According to rev-vdW-DF2, antimonselite (Sb2Se3) ((100) biaxial strain, ε = -1.5%) has a calculated band gap of 0.63 eV. As measured, unstrained Sb2Se3 (Pnma) has a band gap of 1.2 eV (300 K).
At the r2SCAN meta-GGA level, GeSi7C8 (P3m1) shows a calculated band gap of 2.21 eV.
According to r2SCAN meta-GGA, ScTaO4 (#115) (with the lattice vectors of YTaO4) has a calculated band gap of 3.02 eV.
According to HSE06@PBE, MgZn2O3 (Cm) (Cm order with 44% unlike pairs) has a calculated band gap of 3.28 eV. Experimentally, MgZn2O3 (alloy, P63mc) has a band gap of 3.99 eV (film, optical transmission).
At the r2SCAN meta-GGA level, CoSO4 (#63) shows a calculated band gap of 1.58 eV.
At the HSE06 hybrid DFT level, Cd2SeSO8 (Amm2) shows a calculated band gap of 4.20 eV.
At the HSEsol level, LuScAl4O8 (#12) shows a calculated band gap of 0.00 eV.
According to HSE06@PBE, SiO2 (P6222) (+1% biaxial strain in the (0001) plane) has a calculated band gap of 7.35 eV. Experimentally, unstrained SiO2 (phase not stated) has a band gap of 9.0 eV (indirect).
According to GW (G0W0 from PBE), Bi2Te3 (#166) has a calculated band gap of 0.46 eV. When it is measured, the band gap is 0.15 eV (rhombohedral tetradymite, spectroscopy).
According to HSEsol, Mo2TiSe6 (P-3m1) has a calculated band gap of 0.00 eV.
At the GW (G0W0 from PBE) level, LaAlPAs (P3m1) shows a calculated band gap of 0.64 eV.
At the GGA-PBE level, Ag6Cr2O8BrCl (#99) (-3% uniaxial strain parallel to [100]) shows a calculated band gap of 0.77 eV.
At the GGA-PBE level, Ag2CaNI (#123) (with the lattice vectors of Na2CaNI) shows a calculated band gap of 0.00 eV.
According to GGA-PBEsol, Mg4S2TeSe (P-4m2) has a calculated band gap of 1.53 eV.
According to HSE06 hybrid DFT, TlPbI3 (Pm-3m) has a calculated band gap of 1.93 eV. In experiments on TlPbI3 (Cmcm), the band gap is 2.25 eV (single crystal).
According to r2SCAN meta-GGA, Li4Cl3Br (#12) ((010) plane strained biaxially by +2.4%, remaining dimensions unchanged) has a calculated band gap of 6.21 eV.
According to DFT-LDA, TaSnTe4 (#156) has a calculated band gap of 0.00 eV.
According to PBE0@PBE, Ba2LaNbS6 (#12) has a calculated band gap of 2.54 eV.
At the HSE06 hybrid DFT level, HfZrTi2O8 (#35) shows a calculated band gap of 3.90 eV.
According to PBE+D3(BJ), K4HF3 (#123) has a calculated band gap of 3.77 eV.
According to r2SCAN meta-GGA, cubic PbHfO3 has a calculated band gap of 2.88 eV. Measurements on PbHfO3 (perovskite, Pbam) find a band gap of 3.4 eV (optical measurement).
At the HSE03 level, anatase-type ZrO2 (I41/amd) shows a calculated band gap of 5.38 eV. Measurements on ZrO2 (phase not stated) find a band gap of 5.8 eV (indirect).
According to GGA-PBEsol, TiTa2 (#227) has a calculated band gap of 0.00 eV.
According to HSE06@PBE, SnWO5 (#107) has a calculated band gap of 3.87 eV.